Simulation summary

CrTa2Se4Te2 (No. 156); DFT-PBEsol (remark: not the ground state; doubtful: it includes the strain energy of another functional's geometry); heat of formation -0.53 eV per atom
calcium metaniobate (No. 12); DFT-HSE06; heat of formation -3.03 eV per atom [experiment: CaNb2O6 (Pbcn): formation enthalpy -2664 kJ/mol (powder, 298.15 K)]
V3WCo4Ge4 (Pm); DFT-PBEsol; heat of formation -0.31 eV per atom
W4V2CN5 (No. 156); DFT-PBEsol; heat of formation -0.63 eV per atom